When Fe$_{6}$GaCd in P4/mmm is calculated with PET-OMat-S (machine-learned potential), the formation energy per atom is 0.09 eV atom⁻¹.

When Y2InC in P63/mmc is calculated with HSE06, the formation energy per atom is -0.53 eV atom⁻¹.

When Li2ScRuO6 in Fm-3m is calculated with MACE-MPA-0 (machine-learned potential), the formation energy per atom is -1.77 eV atom⁻¹.

When NiCo$_{2}$Sn$_{2}$ in Pmma is calculated with r2SCAN (remark: doubtful: it includes the strain energy of another functional's geometry), the formation energy per atom is 0.01 eV atom⁻¹.

We ran r2SCAN on Zn6S3Se2Te in R3m and found that its formation energy per atom is -0.82 eV atom⁻¹.

When Ti$_{2}$Au$_{2}$AlTl in P$\bar{4}$m2 is calculated with HSE06, the formation energy per atom is -0.25 eV atom⁻¹.

When PtSe$_{2}$ in R$\bar{3}$m is calculated with HSE06+D3(BJ) (remark: doubtful: it includes the strain energy of another functional's geometry), the formation energy per atom is -0.42 eV atom⁻¹.

When La3RuSi in Pm-3m is calculated with SCAN, the formation energy per atom is -0.28 eV atom⁻¹.

When Pb$_{2}$CdBeSe$_{4}$ in P3m1 is calculated with LDA (remark: doubtful: it includes the strain energy of another functional's geometry), the formation energy per atom is -0.34 eV atom⁻¹.

We ran LAK on MgHgZn$_{2}$Te$_{4}$ in Amm2 (remark: doubtful: it includes the strain energy of another functional's geometry) and found that its formation energy per atom is -0.53 eV atom⁻¹.

We ran r2SCAN on HgPb$_{2}$Sn$_{2}$Te$_{5}$ in R3m and found that its formation energy per atom is -0.31 eV atom⁻¹.

When LaPdAs in I41md is calculated with PBEsol, the formation energy per atom is -1.22 eV atom⁻¹.

When Lu$_{2}$NiAl$_{4}$Si$_{2}$ in I4/mmm is calculated with WC (remark: doubtful: it includes the strain energy of another functional's geometry), the formation energy per atom is -0.60 eV atom⁻¹.

We ran r2SCAN+rVV10 on RbAgC$_{2}$ in P4$_{2}$/mmc (remark: doubtful: it relaxed to a cell whose proportions differ from the given one's by over 8%) and found that its formation energy per atom is 0.34 eV atom⁻¹.

We ran PBEsol on Fe$_{4}$As$_{5}$O$_{13}$ in P$\bar{1}$ (remark: not the ground state; doubtful: the cell isn't fully relaxed) and found that its formation energy per atom is -1.19 eV atom⁻¹.

When TaNbSn2Se6Te2 in P3m1 is calculated with HSE06 (remark: doubtful: it includes the strain energy of another functional's geometry), the formation energy per atom is -0.50 eV atom⁻¹.

We ran RPA@r2SCAN on RbNbO$_{3}$ in R3m and found that its formation energy per atom is -2.64 eV atom⁻¹.

When In$_{8}$Sb$_{2}$AsP$_{3}$ in Pm is calculated with PET-MAD-S 1.6 (machine-learned potential), the formation energy per atom is -0.09 eV atom⁻¹.

When La$_{4}$ZnAg$_{2}$Ga in R3m (R3m order with 75% unlike pairs) is calculated with BEEF-vdW (remark: doubtful: it includes the strain energy of another functional's geometry), the formation energy per atom is -0.37 eV atom⁻¹.

When Ca$_{3}$Sc$_{2}$O$_{6}$ in I4/mmm is calculated with WC, the formation energy per atom is -3.31 eV atom⁻¹.

We ran PET-OMat-S (machine-learned potential) on Ti$_{2}$Cu$_{3}$ in I4/mmm and found that its formation energy per atom is -0.08 eV atom⁻¹. Experimentally, it has a formation enthalpy of -46.8 kJ/mol, or -0.09701 eV/atom (calorimetry).

When CuMoO$_{4}$ in P2/c is calculated with AM05 (remark: doubtful: it includes the strain energy of another functional's geometry), the formation energy per atom is -1.43 eV atom⁻¹. When CuMoO4 (P-1) is measured, the formation enthalpy is -225 kcal/mol (298 K).

We ran r2SCAN on AuSn$_{2}$Sb$_{3}$ in Cc and found that its formation energy per atom is -0.01 eV atom⁻¹.

We ran PBEsol on RbTlLi$_{2}$Cd$_{2}$Te$_{4}$ in C222 and found that its formation energy per atom is -0.68 eV atom⁻¹.

We ran WC on AgAlS$_{2}$ in P4$_{2}$/m (remark: doubtful: it relaxed to a cell whose proportions differ from the given one's by over 8%) and found that its formation energy per atom is -0.73 eV atom⁻¹.

We ran rev-vdW-DF2 on ReSSe in P3m1 and found that its formation energy per atom is -0.24 eV atom⁻¹.

We ran PBEsol on MnTaMoIr in F$\bar{4}$3m and found that its formation energy per atom is -0.18 eV atom⁻¹.

When Pd$_{9}$InSn$_{2}$ in P4/mmm is calculated with LDA (remark: doubtful: it includes the strain energy of another functional's geometry), the formation energy per atom is -0.49 eV atom⁻¹.

When TaNbRe$_{4}$Mo$_{2}$ in P$\bar{4}$m2 is calculated with SCAN (remark: doubtful: it includes the strain energy of another functional's geometry), the formation energy per atom is -0.11 eV atom⁻¹.

When CoPtNiSi6 in No. 156 is calculated with OFR2, the formation energy per atom is -0.42 eV atom⁻¹.

We ran TM on Sr$_{2}$LaFe$_{3}$O$_{9}$ in P$\bar{3}$m1 (remark: doubtful: it includes the strain energy of another functional's geometry) and found that its formation energy per atom is -2.31 eV atom⁻¹.

We ran PBEsol on TiHfCN in P4/mmm (remark: doubtful: two programs disagree under PBEsol) and found that its formation energy per atom is -1.49 eV atom⁻¹.